Pb5ZnGa6S15 (Ama2): calculated and measured properties

### Density
| source | value | notes |
|---|---|---|
| measured | 5.36 g/cm³ | orthorhombic, calculated from X-ray cell |
| DFT (r2SCAN) | 5.2 g/cm³ | calculated |

### Volume
| source | value | notes |
|---|---|---|
| measured | 22.98 Å³/atom | 293 K, diffraction |
| DFT (r2SCAN) | 23.65 Å³/atom | calculated |

### Band gap
| source | value | notes |
|---|---|---|
| measured | 2.32 eV | orthorhombic |
| DFT (r2SCAN) | 2.69 eV | calculated |
| hybrid DFT (HSE06) | 3.10 eV | calculated |